Computed values

K₂NaScF₆ in Fm3̄m, No. 225, keeping the K₂NaAlF₆ lattice by DFT (PBEsol) -> mean distance to the nearest neighbour 2.161 Å, mean distance from the Sc site to its 6 nearest neighbours 1.968 Å
ScGaN₂ in R3̄m, No. 166 by PET-OMAD-S (machine-learned potential) -> bulk modulus 219 GPa
zinc-blende ZnS by PW91 -> volume 20.4 Å³/atom [measured: volume 20.51 Å³/atom (diffraction)]
rock-salt NbC, (001) in-plane biaxial strain of +3% by r2SCAN meta-GGA -> resistivity times mean free path, ρλ (in the basal plane) 7.481 10⁻¹⁶ Ω m², resistivity times mean free path, ρλ (along c) 7.078 10⁻¹⁶ Ω m², energy relative to the unstrained cell 43.19 meV/atom, mean in-plane stress, positive in tension 19.02 GPa
CdMgS2 in R3m by PET-MAD-S 1.6 (machine-learned potential) -> lowest optical phonon at the zone centre (negative if imaginary) 63.92 cm⁻¹
tetragonal BaO₂ by r2SCAN meta-GGA -> volume 16.6 Å³/atom [measured: volume 16.52 Å³/atom (diffraction)]
Y₂C in R3̄m, No. 166, at a pressure of 6 GPa by r2SCAN meta-GGA -> density of states within about 0.2 eV of the Fermi level 0.765 states/eV per atom, mean Fermi velocity 2.375 10⁵ m/s, Drude plasma energy (mean over directions) 2.494 eV, Drude plasma energy (in the basal plane) 2.780 eV, Drude plasma energy (along c) 1.788 eV, resistivity times mean free path, ρλ (mean over directions) 19.74 10⁻¹⁶ Ω m²
Ba2ClF3 in Pn-3m by PET-OMAD-S (machine-learned potential) -> highest zone-centre vibration of the computed cell 255.8 cm⁻¹